First-principles data

Si2N2O in Cmc21 (-1.2% biaxial strain in the (010) plane) was studied in PET-OMAD-S (machine-learned potential), where its V/N equals 12 Å³/atom. In the lab, unstrained Si2N2O (Cmc21) shows a volume of 11.82 Å³/atom (diffraction).